Calculated properties

CdRbCO<sub>3</sub>F [P-6m2, No. 187] by BLYP => ΔH<sub>f</sub> -1.8 eV per atom
CoIn [Pm-3m] by r2SCAN => c<sub>12</sub> 96.33 GPa, c<sub>44</sub> 85.57 GPa, largest atomic spin magnetic moment 0.930 μB, ν (Hill average) 0.277, longitudinal sound speed in the polycrystalline material 4.721 km/s, transverse elastic wave velocity in the polycrystal 2.620 km/s
Mo4Te7Se [Cm], -3.6% biaxial strain in the (100) plane, other dimensions held by r2SCAN (remark: doubtful) => directionally averaged hole effective mass (harmonic mean) 0.809 m0
Mg<sub>2</sub>SiO<sub>4</sub> [P-3m1, No. 164], -2.25% strain applied along the [1-100] axis by r2SCAN => energy at which optical absorption first reaches 10 per micrometre 6.928 eV, spectral reflectance at 589 nm 5.976 %, refractive index at a wavelength of 589 nm 1.647, Im(ñ) at 589 nm 0.000, refractive index at a wavelength of 193 nm 1.886, Im(ñ) at 193 nm 0.075; vs experimental value: unstrained Mg2SiO4 (olivine): refractive index 1.65 (at 589 nm, mean index)
IrFeHf<sub>2</sub> [P4/mmm, No. 123] by MACE-MPA-0 (machine-learned potential) => volume 17 Å^3/atom
2H-ZnSe, -3% strain applied along the [11-20] axis by HSE06 => volume 23 Å^3/atom; vs experimental value: unstrained ZnSe (P63mc): volume 22.39 Å³/atom (diffraction)
Ga<sub>3</sub>Pt<sub>2</sub>Y<sub>2</sub> [C2/m, No. 12] by PBEsol => ΔH<sub>f</sub> -1.0 eV per atom
Pt4Co4Al [I4/mmm] by SevenNet-0 (machine-learned potential) => compression modulus 203 GPa
CO<sub>2</sub> [Pbcn, No. 60] by HSE06 (remark: doubtful: it includes the strain energy of another functional's geometry) => energy difference ΔE with respect to the Cmce phase 2.47 meV/atom
C<sub>3</sub>H<sub>6</sub>N<sub>8</sub> [P-1, No. 2], +2% isotropic strain within the (001) plane by r2SCAN+D4 => E(ε) − E(0) 0.821 meV/atom, ⟨σ<sub>∥</sub>⟩ (tension positive) 0.738 GPa
V<sub>2</sub>TaGe<sub>2</sub> [P4/mbm, No. 127], +2% strain applied along the [100] axis by r2SCAN => D(E) averaged from about 0.2 eV below to about 0.2 eV above E<sub>F</sub> 0.662 states/eV per atom, E(ε) − E(0) -1.985 meV/atom, axial stress under uniaxial loading (tensile positive) 0.925 GPa
Ni2Nb2Si3Ge [P4mm] by PBEsol (remark: without LO-TO splitting) => ω<sub>max</sub>(Γ) 367 1/cm